Computed values

[DFT-PBEsol] rhombohedral gallium oxide in R-3, rhombohedral, uniaxial strain ∥ [0001]: +2.4%: average transverse strain = -0.372 %
[GW (G0W0 from PBE)] trigonal HgMg2SeTe2 in P3m1, trigonal, +2.4% equibiaxial strain in (0001), other strain components zero: theoretical E_g^dir = 0.778 eV
[DFT-PBEsol] cubic gallium nitride, +3% (110) biaxial strain: mean atomic volume = 12 A^3/atom [measured: unstrained GaN (P63mc): volume 11.52 Å³/atom (diffraction)]
[SCAN] cubic tin disulfide in Fd-3m, cubic: mean atomic volume = 24 A^3/atom
[DFT-PBE] zincblende cadmium sulfide, +3% equibiaxial strain in (111), other strain components zero: ⟨d_NN⟩ = 2.605 Å, minimum first-shell coordination distance d_min of S = 2.605 Å, largest S–ligand distance in the first coordination shell = 2.628 Å
[DFT-PBE] W3MoO12 in Pmmm, +0.5% uniaxial strain along [100]: ΔE vs. the undeformed cell = 0.614 meV per atom, uniaxial stress (tension positive) = 2.857 GPa
[PET-OMat-S (machine-learned potential)] rhombohedral ordered Cd0.8Hg0.2Te in R3m, rhombohedral, -1.6% (0001) biaxial strain: mean atomic volume = 36 A^3/atom
[PBE+D3] 3C-silicon carbide in F-43m, cubic: mean atomic volume = 10 A^3/atom [measured: volume 10.35 Å³/atom (diffraction)]
[DFT-PBE] monoclinic ordered Ge0.5Si0.5O2 in P21, monoclinic, +1.5% (001) biaxial strain: largest Ge–ligand distance in the first coordination shell = 1.769 Å, strain along the (001) plane normal = -0.246 %
[DFT-PBE] monoclinic Ni2Cu3 in C2/m, monoclinic, +1.2% (001) biaxial strain: cell parameter a = 8.051 Å, b-axis lattice constant = 3.634 Å, c-axis length = 5.671 Å, crystal density = 8.828 g/cm^3, ⟨d_NN⟩ = 2.504 Å, minimum first-shell coordination distance d_min of Cu = 2.502 Å
[RPBE] tetragonal In3PSb2 in I-4m2, tetragonal: lowest q = 0 optical phonon frequency ν_opt (minus sign if imaginary) = 38.61 cm⁻¹
[optB88-vdW] paratellurite (tellurium dioxide): theoretical E_gap = 2.7 eV [measured: optical gap 3.75 eV (α)]
[DFT-PBEsol] Pt6Si5 in P21/m, -2% uniaxial strain along [010]: mean atomic volume = 15 A^3/atom
[DFT-PBE] RbRu2Ge2 in Fddd, +2% biaxial strain in the (100) plane, other dimensions held: ⟨d_NN⟩ = 2.663 Å, minimum first-shell coordination distance d_min of Ru = 2.450 Å, largest Ru–ligand distance in the first coordination shell = 2.474 Å
[PET-MAD-S 1.6 (machine-learned potential)] Sc4AlBN6 in P3m1: lowest q = 0 optical phonon frequency ν_opt (minus sign if imaginary) = -287.7 cm⁻¹
[PBE+U] monoclinic CsVS2O6 in Cc, monoclinic: largest atomic spin magnetic moment = 1.900 μB
[DFT (r2SCAN)] rhombohedral Ge2Si3C3Sn2 in R3m, rhombohedral: E_form = 0.4 eV atom⁻¹
[rSCAN] Rh2Bi in Fm-3m: E_form = 0.1 eV atom⁻¹
[DFT-PBEsol] orthorhombic VW2 in Fmmm, orthorhombic, +1.6% (001) biaxial strain: theoretical E_gap = 0.0 eV
[DFT-PBEsol] monoclinic ZrNbRu2Si2 in Pm, monoclinic, under an applied pressure of 6 GPa: mean atomic volume = 15 A^3/atom
[DFT-PBEsol] tetragonal Ni6CuAl in P4/mmm, tetragonal, [001]–[110] shear strain: +1.8%: ⟨d_NN⟩ = 2.457 Å, minimum first-shell coordination distance d_min of Cu = 2.452 Å, largest Cu–ligand distance in the first coordination shell = 2.484 Å
[DFT-PBEsol] trigonal Cu2GaAl2 in P3m1, trigonal: crystal density = 5.723 g/cm^3, ⟨d_NN⟩ = 2.456 Å, cell parameter a = 4.110 Å, c-axis length = 4.973 Å, average distance from the Cu site to its 11 nearest neighbors = 2.602 Å
[DFT (r2SCAN)] monoclinic ordered Ta0.5Nb0.5VO5 in Pm, monoclinic: theoretical E_gap = 1.8 eV
[DFT (LDA)] Au2CuIn in P4/mmm (remark: doubtful: it includes the strain energy of another functional's geometry): E_form = -0.1 eV atom⁻¹
[DFT-PBEsol] monoclinic GaAl5N3P3 in Cm, monoclinic, -1% (001) biaxial strain: average electron effective mass = 0.27 m₀
[DFT-PBE] cubic strontium titanate, +0.8% (001) biaxial strain: ΔE vs. the undeformed cell = 1.505 meV per atom, average in-plane stress (σ_xx + σ_yy)/2 (tensile > 0) = 2.677 GPa
[PET-MAD-S 1.6 (machine-learned potential)] zincblende gallium antimonide (remark: without LO-TO splitting): maximum zone-center phonon frequency (no LO-TO splitting) = 221 cm⁻¹ [measured: highest zone-centre phonon 226 cm⁻¹ (by Raman scattering, on a bulk sample)]
[HSE06@PBE] orthorhombic ordered Ba0.5Ca0.5ZrO3 in Imm2, orthorhombic, [001]–[010] shear strain: +1.5%: theoretical E_gap = 5.6 eV
[DFT-PBEsol] cubic Fe2AuGa in Fm-3m, cubic: E_form = 0.1 eV atom⁻¹
[SevenNet-0 (machine-learned potential)] rhombohedral Li2MnV3O8 in R3m, rhombohedral: compression modulus = 105 GPa
[rigid-ion Morse (force field)] rhombohedral MgCo4O5 in R3m, rhombohedral: compression modulus = 119 GPa
[MS2] trigonal TiSnS3Se in P3m1, trigonal (remark: doubtful: the gap is so narrow that the bands may be inverted): average electron effective mass = 0.64 m₀